First-principles data

C2InZr (No. 10) / rev-vdW-DF2 (remark: doubtful: it includes the strain energy of another functional's geometry) / energy of formation: 0.38 eV per atom
CrN5Nb4 (No. 139) / HSE03 (remark: not the ground state) / net moment: 0.32 μB per atom
As3B2Ga (No. 156), neutral B on the As site (site 5 of 6), 36-atom cell, from the pure elements / PET-MAD-S 1.6 (machine-learned potential) / defect formation energy: 2.69 eV
TlPb (R-3m) / SCAN / density of states within about 0.4 eV of the Fermi level: 0.450 states/eV per atom
MoN3W2 (No. 187), neutral Mo vacancy, 24-atom cell, from the pure elements / LDA / defect formation energy: -0.64 eV
cotunnite-type calcium hydride, La substituting for Ca, 1 in 8 / revTPSS (remark: doubtful: it includes the strain energy of another functional's geometry) / substitution energy: 1.13 eV
Mo2Re2S3Se2Te3 (No. 8) / PBE+D3(BJ) / energy of formation: -0.39 eV per atom
Cd2MgS3 (No. 31), (100) facet, 8.2 Å film / HSE06@PBE / calculated band gap: 3.10 eV
GeSeSnTe (No. 160) / rev-vdW-DF2 / elastic constant C33: 38.38 GPa / elastic constant C44: 26.62 GPa / Poisson's ratio (Hill average): 0.243 / longitudinal speed of sound in a polycrystal: 3.354 km/s / transverse speed of sound in a polycrystal: 1.955 km/s / elastic Debye temperature: 210.4 K
N2ScY (No. 123), (110) facet, 11.7 Å film / GGA-PBE / electron affinity: 3.15 eV
Cd4S3Se2Zn (No. 44) / GLLB-SC / mean electron mass: 0.14 electron masses
SrCa5 (C2/m), (100) surface, 6.5 Å film / GGA-PBE (remark: doubtful) / density of states within about 0.2 eV of the Fermi level: 1.338 states/eV per atom
ordered CoGe0.5Si0.5 (No. 4), (100) facet, 8.9 Å film / r²SCAN / work function: 4.57 eV
MgN2Ru (No. 160), neutral interstitial H atom, 28-atom cell / r²SCAN / largest shift of a host atom: 0.244 Å
Bi7InLiSbTe14 (No. 6) / MACE-MPA-0+D3(BJ) (machine-learned potential) / energy of formation: -0.30 eV per atom
MoNbSe8W2 (No. 25), Te substituting for Se (next to 2 Mo and 1 W), 1 in 16 / MACE-MPA-0 (machine-learned potential) (remark: doubtful: it includes the strain energy of another functional's geometry) / substitution energy: 0.59 eV
MnNi3, (111) slab, about 8 Å thick / GGA-PBE / work function: 4.80 eV
rock-salt tantalum carbide / LDA / density of states within about 0.2 eV of the Fermi level: 0.312 states/eV per atom / mean Fermi velocity: 9.681 10⁵ m/s
PbSiSn2 (No. 25) / GGA-PBE / lattice constant a: 4.519 Å / lattice constant b: 4.584 Å / lattice constant c: 6.528 Å
α-zirconium monosilicide, (100) facet, 10.5 Å film / GGA-PBEsol / density of states within about 0.2 eV of the Fermi level: 0.520 states/eV per atom
3R-molybdenum disulfide (No. 160), two-dimensional structure, 1 layer / revPBE / ionization potential: 5.87 eV [experiment: MoS2 (2H monolayer, P63/mmc): ionisation energy 6.02 eV (monolayer, UPS)]
D023 zirconium trialuminide, W substituting for Zr, 25% W / r²SCAN / density of states within about 0.4 eV of the Fermi level: 0.324 states/eV per atom
CuSe2 (copper diselenide) (No. 58) / GGA-PBEsol / lattice constant a: 4.985 Å / lattice constant b: 6.100 Å / lattice constant c: 3.721 Å [experiment: a = 5.025, b = 6.194, c = 3.745 Å (diffraction, on the paper's own axes)]
LaAlO3 (lanthanum aluminate) (No. 140), (100) facet, 8.1 Å film / PBEsol+D3 / calculated band gap: 3.73 eV [experiment: bulk LaAlO3 (R-3c): band gap 5.6 eV (single crystal, optical measurement)]